| formula | symmetry | system | functional | result | experiment |
|---|---|---|---|---|---|
| Ti2Pd3 | Cmcm | - | r2SCAN, harmonic | lowest optical phonon frequency ω_opt(Γ) in r2SCAN (< 0 if imaginary) 70 1/cm; ω_max(Γ) (r2SCAN, no LO-TO splitting) 269 1/cm; softest cell-doubling zone-boundary phonon in r2SCAN (imaginary frequencies given as negative) 37 1/cm; softest unstable phonon frequency calculated with the r2SCAN functional (negative, or 0 if there is none) 0 1/cm; upper limit of the r2SCAN phonon spectrum 285 1/cm; ⟨ωph⟩ (r2SCAN) 154 1/cm | - |
| Na3BrCl2 | P-3m1 | (10-12) surface | r2SCAN | ionization potential 6.40 eV | - |
| V8N | P42/mnm | - | r2SCAN | bulk modulus 215 GPa | - |
| Mg3CrO6 | R-3 | - | r2SCAN | E_f -2.34 eV/atom | - |
| BaSbO3 | Fm-3m | - | r2SCAN | mean atomic volume 15.3 Å³ per atom | - |
| Sr2IrO5 | Pna21 | - | r2SCAN+rVV10 | mean atomic volume 13.4 Å³ per atom | - |
| VWC | P3m1 | - | r2SCAN | net spin moment 0.00 μB per atom | - |
| Pt2TlBi(20-21) surface | P-6m2 | - | r2SCAN+rVV10 | surface energy σ 1.14 J m⁻² | - |
| ordered Ga0.5Al0.5N | Pmc21 | - | r2SCAN | mean atomic volume 10.9 Å³ per atom | - |
| Ag2PdO2 | Immm | - | r2SCAN | E_f -0.31 eV/atom | - |
| Ca3Mo2O7 | Cc | - | r2SCAN+U | net spin moment 0.00 μB per atom | - |
| Ti2SnO6 | P-31m | spin polarization neglected | r2SCAN | bulk modulus 209 GPa | - |
| MgFePt6 | P4/mmm | - | PBEsol+DMFT at 600 K with a fixed double counting | relative DMFT spectral weight of the magnetic ions at the poorer gap edge (taken as 0 for no gap or a gap set by a wide band) 0.00 % | - |
| Ca6N3H2Br | P-3m1 | - | r2SCAN | bulk modulus 57 GPa | - |
| Ba3Ga2Al3 | P63/mmc | - | r2SCAN | strain at ultimate tensile strength (UTS) 24 %; c-axis ideal tensile strength σ_ideal 3.93 GPa | - |
| C15 ZrFe2 | Fd-3m | - | r2SCAN | largest site-resolved magnetic moment 2.51 μ_B; Js 0.93 T; abs(P(EF)) 11 %; energy of the lowest non-ferromagnetic order relative to the ferromagnetic state 151 meV per magnetic atom | ordered moment = 2.11 μB (for Fe, leaving out a diffuse negative magnetisation, at 4.2 K, by polarised neutron diffraction, on a single crystal), saturation moment per atom = 1.047 μB (4.2 K, saturation magnetization) |